Simulation summary

- Ag2ZrCl6 (R-3), -2% biaxial strain in the (0001) plane: HSE06+D3(BJ) volume 23.4 Å³/atom
- GeSc₄STe₆ (P3̄m1): HSE06 (remark: doubtful: it includes the strain energy of another functional's geometry) energy of formation -1.22 eV/atom
- CN (Pnnm), +2.4% biaxial strain in the (010) plane: PBEsol calculated band gap 3.64 eV
- WV₂ (Fd3̄m): r²SCAN bulk modulus 250 GPa
- RuCu₈ (I4/mmm), lattice parameters set to RuNi₈ values: LDA density of states within about 0.2 eV of the Fermi level 0.635 states/eV per atom
- pyrite-type NiP₂: r²SCAN volume 13.4 Å³/atom; vs experiment: NiP2 (C2/c): volume = 14.50 Å³/atom (diffraction)
- Ta₂WO₈ (Cm): r²SCAN volume 13.8 Å³/atom
- YZnNS (R3̄m): HSE06+D3(BJ) calculated band gap 1.94 eV
- NbRu₅Si₄ (P4/mmm): BEEF-vdW (remark: doubtful) density of states within about 0.2 eV of the Fermi level 0.369 states/eV per atom
- BaYZn₄ (Immm): HSE06 (remark: doubtful: it relaxed to a cell whose proportions differ from the given one's by over 8%) volume 24.4 Å³/atom
- MgZn₂SeTeS (Cm): HSE06 energy of formation -0.95 eV/atom
- GaP₃ (R3̄m): rSCAN calculated band gap 0.00 eV